Computed values

| crystal | symmetry | case | theory | remark | result | lab value |
|---|---|---|---|---|---|---|
| Mo-Mn-Ir compound MoMn$_5$Ir$_2$ | Amm2, orthorhombic | ε$_{biax}$ = -0.8% in the (010) plane | PBEsol | - | V/N 11.9 Å³/atom | - |
| δ-HAlO$_2$ | Pmn2$_1$, orthorhombic | - | PBEsol | - | calculated direct band gap 6.032 eV | - |
| ruthenium cobalt silicide RuCoSi$_2$ | P4/mmm, tetragonal | - | MACE-MPA-0 (machine-learned potential) | - | C44 77.99 GPa; VRH Poisson's ratio 0.350; polycrystalline longitudinal sound velocity 7.028 km/s; transverse elastic wave velocity in the polycrystal 3.379 km/s; θ$_D$ from the mean sound velocity 499.3 K | - |
| Co-Ni-Cu compound Co$_2$NiCu | Imm2, orthorhombic | - | vdW-DF-cx | - | net magnetization 0.94 μB/atom | - |
| Rh-Pt compound RhPt | R$\bar{3}$m, rhombohedral | - | LDA | doubtful | lattice parameter c 13.21 Å | - |
| lithium copper sulfide LiCuS | P6$_3$/mmc, hexagonal | ε$_{biax}$ = +3% in the (0001) plane | PBE | - | V/N 15.6 Å³/atom | - |
| NaCl-type SrO | - | - | GW (G0W0 from PBE) | - | calculated direct band gap 4.969 eV | smallest direct gap 5.79 eV (NaCl structure, 2 K, at X) |
| B$_6$Sb | R$\bar{3}$m, rhombohedral | - | RPBE+D3 | - | V/N 10.4 Å³/atom | - |
| scandium yttrium aluminum oxide Sc$_2$YAl$_3$O$_9$ | Cmmm, orthorhombic | pressurized to 4 GPa | GLLB-SC | - | calculated bandgap 3.97 eV | - |
| GaKOSe | Pmm2, orthorhombic | - | SCAN | - | calculated bandgap 0.00 eV | - |
| GeSi$_2$ | P$\bar{3}$m1, trigonal | - | LDA | without LO-TO splitting | maximum zone-center phonon frequency (no LO-TO splitting) 501 cm^-1 | - |
| lanthanum lutetium oxide LaLuO$_3$ | C2/m, monoclinic | - | HSE06@PBE | - | calculated bandgap 5.68 eV | LaLuO3 (perovskite, Pnma): optical gap 5.6 eV |
| zirconium molybdenum nitride ZrMoN$_2$ | P$\bar{3}$m1, trigonal | - | WC | - | V/N 11.0 Å³/atom | - |
| sodium silver manganese fluoride NaAgMnF$_6$ | P4$_2$nm, tetragonal | - | r2SCAN | - | largest atomic spin magnetic moment 2.940 μB | - |
| Rh-Co-Ag compound RhCo$_2$Ag | P3m1, trigonal | - | SCAN | - | V/N 13.1 Å³/atom | - |
| Ru-Al compound Ru$_2$Al$_9$ | P2$_1$/c, monoclinic | - | PBE | without LO-TO splitting | maximum zone-center phonon frequency (no LO-TO splitting) 428 cm^-1 | - |
| KBaCrO₃ | Cmce, no. 64 | - | PBE+U | - | net magnetization 0.00 μB/atom | - |
| Ga2AlBN2As2 | P3m1 | - | PBE | - | V/N 15.0 Å³/atom | - |
| Hf4SnGeSi2O16 | P-4m2 | +1.6% uniaxial strain along [001] | MACE-MPA-0 (machine-learned potential) | - | strain energy 2.861 meV atom⁻¹; uniaxial stress σ (positive in tension) 4.661 GPa | - |
| beta-Co | - | ferromagnetic order | WC | - | electronic density of states near the Fermi level (within about 0.4 eV) 1.159 states/eV per atom; degree of spin polarisation around E$_F$ -57.54 %; largest atomic spin magnetic moment 1.661 μB | Co (cubic close-packed (fcc), nanocrystalline, Fm-3m): ordered moment 1.8 μB (film, 21.6 nm, for Co, 300 K, SQUID magnetometry) |
| titanium vanadium tungsten nitride TiV$_2$WN$_4$ | Pmm2, orthorhombic | ε$_{biax}$ = +0.8% in the (001) plane | PBE | - | calculated bandgap 0.00 eV | - |
| ruthenium palladium germanide RuPdGe$_2$ | Pmn2$_1$, orthorhombic | ε$_{biax}$ = -1.5% in the (100) plane | RPBE | - | V/N 15.7 Å³/atom | - |
| TiNbO4 | P-4m2 | at 1.5 GPa | HSE06 | - | largest atomic spin magnetic moment 0.581 μB | - |
| bismuth iron sulfide BiFeS$_3$ | R3m, rhombohedral | pressurized to 8 GPa | PBEsol | - | V/N 16.9 Å³/atom | - |